Calculated properties

- Ge₄WPbO₈ (space group #10): RPBE (remark: doubtful: it includes the strain energy of another functional's geometry) enthalpy of formation -1.09 eV atom⁻¹
- Hf₃CN₂ (space group #63): GGA-PBE enthalpy of formation -1.54 eV atom⁻¹
- Ta₃Si₃CGe₅ (space group #156): GGA-PBEsol theoretical density 7.083 g/cm3, average nearest-neighbor distance ⟨d_NN⟩ 2.319 Å, lattice parameter a 3.598 Å, mean first-shell distance at the Ta site 2.376 Å
- NbWAl₆ (space group #123), at p = 16 GPa: rev-vdW-DF2 computed E_g 0.00 eV
- Ni₃In₂Bi₂ (space group #12), (010) plane strained biaxially by +2.4%, remaining dimensions unchanged: GGA-PBEsol average nearest-neighbor distance ⟨d_NN⟩ 2.633 Å, min. Ni–1NN distance 2.608 Å, longest Ni–neighbour distance in the first coordination sphere 2.933 Å
- Mo2SSe3 (space group P3m1), +3.6% uniaxial strain along [0001]: HSE06 computed minimum direct band gap 1.394 eV
- La₂Sc₂SnSi (space group #107), +0.5% biaxial strain parallel to (001): GGA-PBE mean density of states in a window of roughly ±0.2 eV centred on E_F 1.407 states/eV per atom, energy relative to the unstrained structure 0.499 meV/atom, average in-plane stress (tensile positive) 0.548 GPa
- Ga₂PCl (space group #31): GGA-PBE (remark: doubtful: the gap is so narrow that the bands may be inverted) harmonic mean of the directional hole effective masses 0.600 mₑ
- Si₅CGe₄ (space group #160), +1% biaxial strain parallel to (0001): GGA-PBE average volume per atom 20.0 Å^3/atom
- wurtzite gallium(III) phosphide (space group #186), uniaxial strain ∥ [11-20]: +2.4%: rVV10 computed E_g 0.96 eV; vs expt.: GaP (P63mc): band gap 2.19 eV (nanostructure, film, 10 K, photoluminescence excitation)
- rock-salt calcium sulphide, +1.5% biaxial strain parallel to (001): WC (remark: doubtful) electron band mass 0.43 mₑ
- Sc₅InN₆ (space group #12), +0.8% biaxial strain parallel to (001): GGA-PBE average volume per atom 11.9 Å^3/atom